{"formula": "wurtzite-type Ga0.75Sc0.25N with aluminum substituted on 25% of the cation sites", "case": "zero stress, one Ga24Sc12Al12N48 special quasirandom structure (SQS)", "xc": "r²SCAN", "cell length a [Å]": 3.257, "unit-cell dimension along the c axis [Å]": 5.142}
{"formula": "wurtzite-type AlN with gadolinium substituted on 8.33% of the cation sites", "case": "zero stress, one Al44Gd4N48 special quasirandom structure (SQS)", "xc": "LDA", "remark": "not checked against measurements", "cell length a [Å]": 3.151, "unit-cell dimension along the c axis [Å]": 4.999}
{"formula": "polar orthorhombic (Pca21) Hf0.5Zr0.5O2", "case": "(011)-oriented film at -1% biaxial strain, single Hf16Zr16O64 special quasirandom structure", "xc": "LDA", "remark": "not checked against measurements", "cell length a [Å]": 5.146, "b [Å]": 5.000, "unit-cell dimension along the c axis [Å]": 5.010}
{"formula": "Y-substituted Al0.75Sc0.25N in the layered hexagonal phase, kept flat, with Y at 8.33% cation-site occupancy", "case": "epitaxially strained to the (0001) plane of the wurtzite phase at 0% biaxial strain, single Al32Sc12Y4N48 SQS", "xc": "r²SCAN", "remark": "not checked against measurements", "cell length a [Å]": 3.287, "unit-cell dimension along the c axis [Å]": 4.588}
{"formula": "rutile TiO2 with 1 Sr_Ti and 1 V_O per 8-f.u. cell", "case": "most stable configuration found, cell and ions fully relaxed, Cm symmetry, ideal rutile axes (a ≤ b)", "xc": "GGA-PBEsol", "remark": "not checked against measurements", "a-axis length [Å]": 4.945, "lattice constant b [Å]": 4.945, "length of lattice vector c [Å]": 2.988, "cell volume per formula unit [Å^3]": 35.92, "maximum deviation from 90° of the angles between lattice vectors [°]": 10.4}
{"formula": "wurtzite GaN with Mg on 4.17% of the cation sites and Ta on 2.08% of the cation sites", "case": "stress-free, one quasi-random Ga45Mg2TaN48 cell", "xc": "r²SCAN", "remark": "not checked against measurements", "cell length a [Å]": 3.198, "unit-cell dimension along the c axis [Å]": 5.194}
{"formula": "MgIr2", "sg": "P6_3/mmc, hexagonal", "xc": "r²SCAN", "cell length a [Å]": 5.165, "length of lattice vector c [Å]": 8.394, "lab value": "a = 5.169, c = 8.385 Å (diffraction)"}
{"formula": "In-doped zinc-blende AlN (25% of cations replaced)", "case": "zero stress, one Al36In12N48 special quasirandom structure (SQS)", "xc": "GGA-PBEsol", "remark": "not checked against measurements", "cell length a [Å]": 4.523}
{"formula": "AlN:Mg,Sn (12.5 and 12.5 cat%, respectively), layered hexagonal structure with the layers fixed flat", "case": "zero stress, one Al36Mg6Sn6N48 special quasirandom structure (SQS)", "xc": "r²SCAN", "remark": "not checked against measurements", "cell length a [Å]": 3.370, "unit-cell dimension along the c axis [Å]": 4.298}
{"formula": "ferroelectric Pca21-phase HfO2 with uncompensated V_O (3.12% of O sites)", "case": "(111)-oriented layer strained -2% along both in-plane axes, Hf32O62 cell", "xc": "LDA", "remark": "not checked against measurements", "cell length a [Å]": 5.135, "b [Å]": 4.936, "unit-cell dimension along the c axis [Å]": 4.942}
{"formula": "layered hexagonal (held flat) AlN with Ca on 8.33% of the cation sites and Si on 8.33% of the cation sites", "case": "clamped to the wurtzite phase's (0001) plane at -2% biaxial strain, one quasi-random Al40Ca4Si4N48 cell", "xc": "r²SCAN+rVV10", "remark": "not checked against measurements", "cell length a [Å]": 3.078, "unit-cell dimension along the c axis [Å]": 4.676}
{"formula": "zinc-blende GaP", "sg": "F-43m, cubic", "xc": "HSE06 (as a correction to r²SCAN forces)", "cell length a [Å]": 5.463, "lab value": "a = 5.45 Å (zincblende, table headed low temperature)"}
{"formula": "Pd4S", "sg": "P-42_1c, tetragonal", "xc": "r²SCAN", "cell length a [Å]": 5.151, "length of lattice vector c [Å]": 5.616, "lab value": "a = 5.115, c = 5.59 Å (tetragonal, Pd4Se type)"}
{"formula": "wurtzite AlN with Gd on 8.33% of the cation sites", "case": "(0001) film at 0% biaxial strain, one quasi-random Al44Gd4N48 cell", "xc": "r²SCAN", "remark": "not checked against measurements", "cell length a [Å]": 3.173, "unit-cell dimension along the c axis [Å]": 5.043}
{"formula": "Ga-doped rocksalt Al0.75Sc0.25N with 25% of the cation sites substituted", "case": "zero stress, one Al24Sc12Ga12N48 special quasirandom structure (SQS)", "xc": "LDA", "cell length a [Å]": 4.177}
{"formula": "polar orthorhombic (Pca21) ZrO2 with Ca on 3.12% of the cation sites and compensating vacancies on 1.56% of the O sites", "case": "zero stress, one Zr31CaO63 special quasirandom structure (SQS)", "xc": "r²SCAN", "remark": "not checked against measurements", "cell length a [Å]": 5.288, "b [Å]": 5.076, "unit-cell dimension along the c axis [Å]": 5.116}